Q: What does DFT (PBEsol) give for a Cu-on-Co substitution (Cu<sub>Co</sub>) in Heusler FeCo<sub>2</sub>In (1 in 16) (remark: doubtful: the average over energy may be far from the value at the Fermi level itself, and can even change the other way)?
A: The density of states within about 0.4 eV of the Fermi level is 0.635 states/eV per atom and the spin polarisation near the Fermi level is -35.31 %.

Q: What does SCAN give for CsMn2P2 in I4/mmm?
A: The density of states within about 0.4 eV of the Fermi level is 0.579 states/eV per atom, the spin polarisation near the Fermi level is -22.42 % and the largest spin moment on one atom is 2.266 μB.
In experiments on CsMn2P2 (I4/mmm), the ordered moment is 2.94 μB (for Mn, at 3.5 K, by neutron diffraction, on a powder).

Task: estimate the LAK result for substitutional Mo (Mo<sub>Fe</sub>) in alpha-Fe (1 in 32) (remark: doubtful).
Answer: density of states within about 0.4 eV of the Fermi level 0.591 states/eV per atom, spin polarisation near the Fermi level -44.77 %, net spin moment of the cell 77.77 μB and largest spin moment on one atom 2.696 μB

Task: estimate the rSCAN result for Bi substituting for Zr (site 2 of 2) in HfZr2TiN4 in Pmm2 (12.5% Bi).
Answer: density of states within about 0.4 eV of the Fermi level 0.339 states/eV per atom

Task: estimate the DFT (PBEsol) result for a neutral Si vacancy (next to 2 Hf, 2 Si and 4 Ti) in HfTiSi4 in P-1 (36-atom cell).
Answer: density of states within about 0.4 eV of the Fermi level 0.269 states/eV per atom

Task: estimate the DFT (PBE) result for a Fe-on-Ni substitution (Fe<sub>Ni</sub>) (site 1 of 3) in rhombohedral Pt<sub>2</sub>Ni<sub>5</sub> in R-3m (20% Fe).
Answer: density of states within about 0.4 eV of the Fermi level 1.255 states/eV per atom, spin polarisation near the Fermi level -58.93 %, net spin moment of the cell 6.069 μB and largest spin moment on one atom 2.778 μB

Task: estimate the DFT (PBE) result for an As-on-S substitution (As<sub>S</sub>) (site 1 of 2) in monoclinic Pt<sub>4</sub>S<sub>2</sub>Se<sub>5</sub>Te in Cm (16.7% As).
Answer: density of states within about 0.4 eV of the Fermi level 0.253 states/eV per atom

Q: What does DFT (PBE) give for Br substituting for S in Cs2CrS2 in Ibam (25% Br) (remark: doubtful)?
A: The density of states within about 0.4 eV of the Fermi level is 0.266 states/eV per atom and the spin polarisation near the Fermi level is 97.62 %.

Q: What does DFT-LDA give for P substituting for S (next to 1 Nb and 2 Zr) in HfZrNbS6 in Cm (16.7% P)?
A: The density of states within about 0.4 eV of the Fermi level is 0.197 states/eV per atom.

Task: estimate the r2SCAN+rVV10 result for Au5CuSn6 in P-3m1 (remark: doubtful).
Answer: density of states within about 0.4 eV of the Fermi level 0.300 states/eV per atom

Task: estimate the DFT (PBEsol) result for an Au-on-Pt substitution (Au<sub>Pt</sub>) (site 1 of 2) in monoclinic Ru<sub>5</sub>Pt<sub>3</sub> in C2 (8.33% Au).
Answer: density of states within about 0.4 eV of the Fermi level 1.058 states/eV per atom

Task: estimate the DFT (PBE) result for a neutral C vacancy (site 1 of 3) in Si3C2Ge in Pmm2 (24-atom cell).
Answer: density of states within about 0.4 eV of the Fermi level 0.178 states/eV per atom